Simulation summary

Sc<sub>2</sub>TiGa (No. 123) / hybrid DFT (HSE06) / bulk modulus B 84 GPa
ordered GaP<sub>0.2</sub>As<sub>0.8</sub> (No. 82) / DFT (LDA) (remark: without LO-TO splitting) / highest-frequency Γ mode without LO–TO splitting 359 1/cm
CaSnSb<sub>2</sub>O<sub>8</sub> (No. 65) / DFT (PBEsol) (remark: doubtful: it relaxed to a cell whose proportions differ from the given one's by over 8%) / direction-averaged hole mass m<sub>h</sub> (harmonic mean) 1.616 m₀ / VRH shear modulus G 77.10 GPa / isotropic Young's modulus in the Voigt–Reuss–Hill (VRH) scheme 199.5 GPa / VRH Poisson's ratio 0.294 / polycrystalline longitudinal elastic wave velocity v<sub>l</sub> 6.714 km s⁻¹
ZrMo<sub>2</sub>O<sub>8</sub> (No. 164) / PET-OMAD-S+D3(BJ) (machine-learned potential) / volume per atom 16 A^3/atom; vs experiment: ZrMo2O8 (C2/c): volume 13.00 Å³/atom (diffraction)
Ta<sub>3</sub>W<sub>2</sub>Ru (No. 123) / HSEsol / volume per atom 16 A^3/atom
CrGaS<sub>3</sub> (No. 36) / rVV10 / volume per atom 20 A^3/atom
InSb-I / PET-OMAD-S+D3(BJ) (machine-learned potential) / volume per atom 33 A^3/atom; vs experiment: volume 33.98 Å³/atom (diffraction)
BaCaZnAu<sub>2</sub> (No. 119) / PET-OMAD-S (machine-learned potential) (remark: without LO-TO splitting) / highest-frequency Γ mode without LO–TO splitting 206 1/cm
Li2RaGeSe4 (I-42m), -1.6% biaxial strain in the (001) plane / hybrid DFT (HSE06) / volume per atom 26 A^3/atom
ZrNi6Al (P4/mmm), +1.5% biaxial strain in the (110) plane / hybrid DFT (HSE06) / volume per atom 12 A^3/atom
Ba<sub>3</sub>Sc<sub>2</sub>ZrSO<sub>8</sub> (No. 12) / DFT (r2SCAN) / volume per atom 16 A^3/atom
Li<sub>2</sub>MgZnSb<sub>2</sub> (No. 115) / SOGGA / bulk modulus B 44 GPa
rocksalt InSe / DFT (LDA) / volume per atom 24 A^3/atom
Mg<sub>3</sub>Zn<sub>3</sub>S<sub>2</sub>TeSe<sub>3</sub> (No. 8) / hybrid DFT (HSE06) (remark: doubtful) / direction-averaged hole mass m<sub>h</sub> (harmonic mean) 0.567 m₀
Sc<sub>2</sub>O<sub>2</sub>S (No. 164) / LAK / volume per atom 14 A^3/atom; vs experiment: Sc2O2S (P63/mmc): volume 13.43 Å³/atom (diffraction)
CsKBrI (No. 160), -1% uniaxial strain along [0001] / DFT (r2SCAN) / volume per atom 46 A^3/atom
Ag<sub>2</sub>AlAsS<sub>4</sub> (No. 1), +1.6% biaxial strain in the (001) plane / DFT (r2SCAN) / calculated smallest valence-to-conduction band gap at the same k-point 1.539 eV
Y<sub>2</sub>ZnAl (No. 123) / WC (remark: doubtful: it includes the strain energy of another functional's geometry) / E − E(Fm-3m) -5.04 meV atom⁻¹
Rb2AuBi (Cmcm) / hybrid DFT (HSE06) / volume per atom 40 A^3/atom
Zn3Sc2O6 (R3m) / PET-OMat-S (machine-learned potential) (remark: without LO-TO splitting) / highest-frequency Γ mode without LO–TO splitting 668 1/cm
TiPtSi (No. 216), at 8 GPa / TPSS / calculated energy gap 1.0 eV
Ca<sub>4</sub>Ni (No. 221) / DFT (PBEsol) / density of states within about 0.2 eV of the Fermi energy 0.692 states/eV per atom / VRH shear modulus G 15.69 GPa / isotropic Young's modulus in the Voigt–Reuss–Hill (VRH) scheme 39.27 GPa / elastic stiffness c11 50.58 GPa / elastic stiffness c12 14.25 GPa / elastic stiffness c44 14.22 GPa
YPt<sub>6</sub>B<sub>2</sub> (No. 191), on the lattice of CaPt6B2 / DFT (PBEsol) / basal-plane ρ<sub>e</sub>-ph at 300 K 9.436 uOhm cm / ρ<sub>c</sub> (phonon-limited, 300 K) 6.895 uOhm cm / electron-phonon coupling parameter 0.231 / electron mean free path at 300 K 16.31 nm
ordered Cd<sub>0.8</sub>Mg<sub>0.2</sub>S (No. 119) / hybrid DFT (HSE06) / heat of formation -0.9 eV atom⁻¹